Computed values

GW (G0W0@PBE) gives ZnO (F-43m) a computed smallest direct gap of 1.969 eV. Experimentally, ZnO (F-43m) has a band gap of 3.27 eV (zinc blende).
HSE06 gives orthorhombic potassium yttrium hafnium oxide KYHf2O6 (Amm2, orthorhombic) (constrained to the KLaHf2O6 lattice) a computed smallest direct gap of 6.117 eV.
HSE06 gives rhombohedral yttrium oxide Y2O3 (R-3c, rhombohedral) a computed smallest direct gap of 6.222 eV. In the lab, Y2O3 (bixbyite, Ia-3) shows a band gap of 5.5 eV.
PBE0 gives orthorhombic Al3NP2 (C222, orthorhombic) (remark: doubtful: the step to a band edge, which was taken from another method's bands, may not hold here) a computed smallest direct gap of 1.741 eV.
HSE06@PBE gives wurtzite LiI (+2.4% equibiaxial strain in (0001)) a computed smallest direct gap of 5.073 eV. As measured, LiI (P63mc) has an optical gap of 6.12 eV (film, exciton spectrum).
rev-vdW-DF2 predicts that HfSnS3Se (P3m1) (+2.4% uniaxial strain along [1-100]) has a computed smallest direct gap of 1.289 eV.
HSE06 predicts that trigonal GeScSb3S7 (P3m1, trigonal) ([0001] axis strained uniaxially by -1%) has a computed smallest direct gap of 0.985 eV.
PBEsol predicts that trigonal ordered Cd0.5Zn0.5S (P3m1, trigonal) ([0001] axis strained uniaxially by -3.6%) has a computed smallest direct gap of 1.446 eV.
GW (G0W0@PBE) gives Cu2O (Pn-3m) (-3% uniaxial strain along [111]) (remark: doubtful: the result may have an error that comes from the set-up or the analysis) a computed smallest direct gap of 1.045 eV. Experimentally, unstrained Cu2O (cuprite, Pn-3m) has a band gap of 2.2 eV.
HSE06@PBE gives rhombohedral ordered In0.5GaAl0.5O3 (R3, rhombohedral) (+2% equibiaxial strain in (0001)) a computed smallest direct gap of 3.792 eV.
PBEsol predicts that tetragonal cesium palladium bromide Cs2PdBr4 (P4/mmm, tetragonal) has a computed smallest direct gap of 1.432 eV.
optB88-vdW gives monoclinic lithium tantalum oxide Li5TaO5 (C2/m, monoclinic) a computed smallest direct gap of 3.808 eV.